First-principles data

tetragonal Hf₃SnO₈ in I4̄2m | hybrid DFT (HSE06) | computed smallest direct gap: 5.705 eV
ZrNiGe half-Heusler, biaxially strained by +1.5% in the (001) plane | GW (G0W0 from HSE06) | computed smallest direct gap: 1.846 eV
trigonal ordered Zn₀.₅Hg₀.₅Se in P3m1 | DFT (r2SCAN) | volume per atom: 26 Å³ per atom
monoclinic LaSc₂In₃Te₆ in Cm | hybrid DFT (HSE06) | volume per atom: 34 Å³ per atom
rhombohedral Ba₂LaTaO₆ in R3̄, biaxially strained by -1% in the (0001) plane | r²SCAN+D3(BJ)-ATM | total (electronic + ionic) dielectric constant: 47; vs observed: unstrained Ba(La0.5Ta0.5)O3 (alloy): static permittivity = 37 (ceramic, microwave)
RbOsF6 in R-3m | mBJ | total magnetic moment per atom: 0.4 Bohr magnetons per atom
Na2Se in Fdd2 | PET-OMat-S (machine-learned potential) | volume per atom: 26 Å³ per atom; vs observed: Na2Se (Fm-3m): volume = 26.31 Å³/atom (diffraction)
Pt2CuAl2 in P3m1 | r²SCAN+rVV10 | computed E_gap: 0.0 eV